Calculated properties

cubic RbW2O6 [Fm-3m] was studied in PBEsol, where its volume equals 13.0 Å³ per atom.

Within LDA, rhombohedral WTiC2 [R-3m] is found to have a volume of 9.9 Å³ per atom.

Within r²SCAN+D3(BJ), monoclinic ordered WS0.5SeTe0.5 [Cm] is found to have a volume of 21.2 Å³ per atom.

In the lab, K (Im-3m) shows a volume of 71.77 Å³/atom (66 K, diffraction). bcc potassium metal was studied in r2SCAN, where its volume equals 76.4 Å³ per atom.

trigonal lithium metaarsenite [P3m1] was studied in PBE+D3(BJ), where its volume equals 13.0 Å³ per atom.

Experimentally, Rb2TiCl6 (Fm-3m) has a volume of 27.13 Å³/atom (diffraction). vacancy-ordered double perovskite Rb2TiCl6 [Fm-3m] was studied in PET-MAD-S 1.6 (machine-learned potential), where its volume equals 27.9 Å³ per atom.

tetragonal Pb2SnNbO6 [P4/mmm] (at a pressure of 9 GPa) was studied in PBEsol, where its volume equals 12.8 Å³ per atom.

Within PBEsol, rhombohedral CrNbCSi [R3m] (-2.4% equibiaxial strain in (0001)) is found to have a volume of 11.9 Å³ per atom.

trigonal CsRbSnF6 [P3m1] was studied in PBE, where its volume equals 19.6 Å³ per atom.

orthorhombic InSbPAs [Pmm2] was studied in WC, where its volume equals 23.1 Å³ per atom.

In experiments on Mn2Sb (P4/nmm), the volume is 18.17 Å³/atom (diffraction). Mn2Sb [P4/nmm] (no spin) was studied in PBEsol, where its volume equals 14.5 Å³ per atom.

In experiments on Ti (P63/mmc), the volume is 17.64 Å³/atom (diffraction). Within r2SCAN, alpha-titanium [P63/mmc] is found to have a volume of 17.4 Å³ per atom.

hexagonal Cs3AuS [P63/mmc] was studied in r2SCAN, where its volume equals 51.3 Å³ per atom.

In the lab, LaTe (Fm-3m) shows a volume of 33.32 Å³/atom (diffraction). rock-salt lanthanum monotelluride [Fm-3m] was studied in PBEsol, where its volume equals 32.6 Å³ per atom.

Within PET-OMAD-S (machine-learned potential), rhombohedral Ca2Hg3Si [R-3m] is found to have a volume of 22.7 Å³ per atom.

orthorhombic FeCoPtNi [Pmmm] (+1.6% equibiaxial strain in (010)) was studied in optB88-vdW, where its volume equals 12.6 Å³ per atom.

tetragonal RuCoSi4 [P4/mmm] was studied in PBEsol, where its volume equals 13.6 Å³ per atom.

Within PET-OMAD-S (machine-learned potential), anti-Ruddlesden-Popper Ca4P2O is found to have a volume of 21.1 Å³ per atom.

tetragonal Ba2RuTaO6 [P4/mmm] (+2% equibiaxial strain in (001)) was studied in PBEsol, where its volume equals 13.6 Å³ per atom.

trigonal PbSiGe2 [P3m1] was studied in PBE, where its volume equals 27.3 Å³ per atom.

Within PET-OMat-S (machine-learned potential), monoclinic Li3Co2NiO6 [C2/m] (-1.6% equibiaxial strain in (001)) is found to have a volume of 8.2 Å³ per atom.

Within optB88-vdW, rhombohedral Cd4Rh2HgSi [R3m] is found to have a volume of 20.1 Å³ per atom.

Within PBEsol, InH2F [P4/mmm] (-1% biaxial strain in the (001) plane) is found to have a volume of 15.0 Å³ per atom.

In the lab, W (Im-3m) shows a volume of 15.85 Å³/atom (diffraction). fcc wolfram was studied in PBEsol, where its volume equals 16.0 Å³ per atom.